At the DFT (r2SCAN) level, Ir1 Nb1 Pt1 Ta5 (Pmm2, no. 25) (-1% biaxial strain in the (100) plane) shows an electronic density of states near the Fermi level (within about 0.2 eV) of 0.679 states/eV per atom, an E(ε) − E(0) of 5.908 meV/atom and an average in-plane normal stress (+ tensile, − compressive) of -5.615 GPa.

According to DFT-PBE, Ba3 O1 P2 Zn1 (P4/mmm, no. 123) has an atomic volume of 31.8 A^3/atom.

According to hybrid DFT (HSE06), ordered Si0.5Ge2.5N4 (Cc, no. 9) (-1.6% biaxial strain in the (001) plane) has a calculated minimum direct band gap of 4.636 eV.

According to PET-OMAD-S+D3(BJ) (machine-learned potential), 33R-silicon carbide (+1.6% uniaxial strain along [0001]) has an E(ε) − E(0) of 4.238 meV/atom and a σ (uniaxial, tension positive) of 8.190 GPa.

According to DFT (LDA), S1 Sb1 Te2 Y2 (P-3m1, no. 164) has an electronic density of states near the Fermi level (within about 0.2 eV) of 0.561 states/eV per atom.

At the MACE-MPA-0 (machine-learned potential) level, Ag2 Au1 Sn1 (Pmm2, no. 25) shows a polycrystalline shear modulus in the Voigt-Reuss-Hill approximation of 14.84 GPa, a Young's modulus (Voigt–Reuss–Hill average) of 41.62 GPa, a Hill-averaged Poisson ratio of 0.403, an aggregate compressional wave velocity V_P of 2.837 km/s, a transverse acoustic velocity v_T in polycrystalline form of 1.146 km/s and a θ_D^el of 143.5 K.

According to DFT-PBE, cubic SRO (Pm-3m, no. 221) (at 5 GPa) has an atomic volume of 12.1 A^3/atom. As measured, SrRuO3 (Pnma) at ambient pressure has a volume of 12.08 Å³/atom (diffraction).

According to PBE+D3, Ca1 O6 Sn2 Sr1 (I-42m, no. 121) has an electron band mass of 0.28 mₑ.

According to HSE06@PBE, a two-dimensional (2D) nanosheet of MoTe2 (molybdenum ditelluride) has a conduction band minimum below the vacuum level of 3.29 eV.

At the DFT (r2SCAN) level, ZrN (zirconium nitride) (P63/mmc, no. 194) (remark: doubtful) shows a mean Fermi speed of 4.652 10⁵ m/s.

At the DFT (LDA) level, Sr2TiMnO6 (P4/mmm) (+1% uniaxial strain along [100]) (remark: not the ground state) shows a net magnetic moment μ of 0.30 μ_B/atom.

According to vdW-DF-C09, ordered W0.6Mo0.4Si2 (C2/m, no. 12) has an electronic density of states near the Fermi level (within about 0.4 eV) of 0.117 states/eV per atom.

According to BLYP, ordered Si0.5Sn0.5 (Pm, no. 6) (remark: doubtful) has an electronic density of states near the Fermi level (within about 0.2 eV) of 0.047 states/eV per atom.

According to DFT (LDA), a two-dimensional (2D) nanosheet of Hf1 Sn2 Te8 Zr1 (-0.75% biaxial strain in its plane) has a work function Φ of 5.29 eV.

According to DFT (r2SCAN), Pb1 Si5 Sn2 (Cmm2, no. 35) (remark: doubtful: it includes the strain energy of another functional's geometry) has a formation energy per atom of 0.23 eV per atom.

At the DFT-PBE level, ordered Mg0.5Zn0.5O (P3m1, no. 156) (+1.6% biaxial strain in the (0001) plane) shows a static dielectric constant of 8.2.